Computed values

## monoclinic CoIn2MnO6 [P21/c]
PBE+U results
volume: 11 Å³/atom

## Cd5STe4 [R3m]
Stillinger-Weber (force field) results
volume: 32 Å³/atom

## trigonal Au3In2 [P-3m1], -2.4% isotropic strain within the (0001) plane
DFT-PBE results
volume: 22 Å³/atom

## zinc monoxide
revPBE+D3(BJ) results
volume: 12 Å³/atom
experiment: volume = 11.90 Å³/atom (293 K, diffraction)

## trigonal ScCuTe2 [P3m1]
PBE+U results
volume: 27 Å³/atom

## monoclinic ordered Ta0.5Nb0.5SbO5 [Pm]
DFT-PBEsol results
volume: 14 Å³/atom

## monoclinic CdSnBr4 [C2/m]
DFT (LDA) results
volume: 29 Å³/atom

## rock-salt lithium chloride, +2.4% isotropic strain within the (110) plane
DFT-PBE results
volume: 18 Å³/atom
experiment: unstrained LiCl (Fm-3m): volume = 17.00 Å³/atom (diffraction)

## monoclinic ordered Mg0.375Zn0.625S [Pm], +2% isotropic strain within the (100) plane
DFT-r2SCAN results
volume: 21 Å³/atom

## rhombohedral NiCu2Al [R-3m]
EAM (force field) results
volume: 13 Å³/atom

## rhombohedral Zr2CN [R-3m], -1.5% isotropic strain within the (0001) plane
DFT-PBEsol results
volume: 12 Å³/atom

## BaZnGeSb2 [P-6m2]
DFT-PBEsol results
volume: 33 Å³/atom

## 2H-aluminum monophosphide
GFN1-xTB (tight binding) results
volume: 22 Å³/atom

## Ti3VSi4 [Pm], at 20 GPa
PET-OMat-S (machine-learned potential) results
volume: 13 Å³/atom

## rhombohedral ScInAlGaO6 [R3], -1.5% isotropic strain within the (0001) plane
DFT-PBEsol results
volume: 10 Å³/atom

## tetragonal RhCuAl2 [P4/mmm], +2% isotropic strain within the (001) plane
PET-OMAD-S (machine-learned potential) results
volume: 13 Å³/atom